* LaInCl$_{6}$ (C2/c, monoclinic): r2SCAN+D3(BJ) theoretical E$_{g}$^dir 4.094 eV
* Ga$_{4}$AlN$_{2}$As$_{3}$ (Imm2, orthorhombic): HSE06 theoretical E$_{g}$^dir 1.058 eV
* CaB$_{2}$S$_{4}$ (I4/m, tetragonal): MN15-L theoretical E$_{g}$^dir 3.100 eV
* Al$_{4}$CN$_{2}$O (I$\bar{4}$2m, tetragonal): B3LYP theoretical E$_{g}$^dir 4.233 eV
* cubic calcium fluoride, -1% uniaxial strain along [111]: DD-r2SCANH theoretical E$_{g}$^dir 12.99 eV [experimental value: unstrained CaF2 (fluorite, Fm-3m): smallest direct gap = 11.7 eV (single crystal, Γ15-Γ1 interband transition, above exciton peak, reflection spectra)]
* Ga$_{4}$TeSe$_{3}$ (P6$_{3}$mc, hexagonal), +1.5% uniaxial strain along [1-100], other dimensions held: rev-vdW-DF2 theoretical E$_{g}$^dir 0.233 eV
* Cs$_{2}$NbO$_{3}$F (I4mm, tetragonal): DSH theoretical E$_{g}$^dir 5.352 eV
* diarsenic trisulfide (P2$_{1}$/m, monoclinic): HSE06+D3(BJ) theoretical E$_{g}$^dir 1.270 eV, directionally averaged hole effective mass (harmonic mean) 0.405 m_e, median optical excitation energy 3.047 eV [experimental value: As2S3 (phase not stated): smallest direct gap = 2.8 eV (single crystal, absorption)]
* CdAl$_{4}$As$_{2}$P$_{2}$S (Pm, monoclinic), -1.5% biaxial strain in the (001) plane: r²SCAN theoretical E$_{g}$^dir 1.845 eV
* MgCuInTe$_{3}$ (Cm, monoclinic): HSE06 theoretical E$_{g}$^dir 1.387 eV, polycrystalline shear modulus in the Voigt-Reuss-Hill approximation 17.70 GPa, E$_{VRH}$ 46.58 GPa, ν$_{H}$ 0.316, v$_{L}$ (polycrystal) 3.586 km/s, polycrystalline transverse sound velocity 1.861 km/s
* SiO2 (P1), +2% uniaxial strain along [100]: PBEsol (remark: doubtful: it relaxed to a cell whose proportions differ from the given one's by over 8%) theoretical E$_{g}$^dir 5.722 eV [experimental value: unstrained SiO2 (P42/mnm): optical gap = 8.75 eV (single crystal, 290 K, optical absorption threshold)]
* half-Heusler TiPtSn (F-43m): LDA theoretical E$_{g}$^dir 1.509 eV
* rhombohedral BFO (R3c, rhombohedral), +2% biaxial strain in the (11-20) plane: PBEsol theoretical E$_{g}$^dir 0.930 eV
* InB$_{6}$Sb$_{7}$ (R3, rhombohedral): r²SCAN theoretical E$_{g}$^dir 1.837 eV
* Ta$_{3}$NbO$_{10}$ (P1, triclinic), +3% uniaxial strain along [100], other dimensions held: GW (G₀W₀@PBEsol) theoretical E$_{g}$^dir 4.462 eV
* SrCaS$_{2}$O$_{8}$ (R$\bar{3}$, rhombohedral): HSE06 theoretical E$_{g}$^dir 8.071 eV, directionally averaged hole effective mass (harmonic mean) 2.863 m_e
* Ga$_{5}$AlAs$_{4}$Sb$_{2}$ (P3m1, trigonal): HSE06 theoretical E$_{g}$^dir 0.366 eV
* lead zinc tungstate (Fm$\bar{3}$m, cubic): PBEsol theoretical E$_{g}$^dir 2.740 eV
* C$_{12}$H$_{30}$I$_{4}$N$_{2}$ (C2/m, monoclinic), at 3 GPa: HSE06 theoretical E$_{g}$^dir 2.892 eV
* K$_{2}$Al$_{2}$IBr$_{5}$ (P1, triclinic), on the lattice of K2In2IBr5: GW (G₀W₀@HSE06) theoretical E$_{g}$^dir 3.564 eV
* SnIBr$_{2}$ (C2/m, monoclinic): HSE06+D3 theoretical E$_{g}$^dir 3.050 eV, directionally averaged hole effective mass (harmonic mean) 2.483 m_e
* Rb$_{2}$PdH$_{6}$ (Fm$\bar{3}$m, cubic), +1% biaxial strain in the (001) plane: GW (G₀W₀@r2SCAN) theoretical E$_{g}$^dir 6.182 eV
* MgZn$_{2}$O$_{3}$ (P$\bar{3}$m1, trigonal), +1.6% biaxial strain in the (0001) plane: mBJ theoretical E$_{g}$^dir 3.341 eV [experimental value: MgZn2O3 (alloy, P63mc): band gap = 3.99 eV (film, optical transmission)]
* RbBaAs (P$\bar{6}$2m, hexagonal), on the lattice of KBaAs: r²SCAN theoretical E$_{g}$^dir 0.689 eV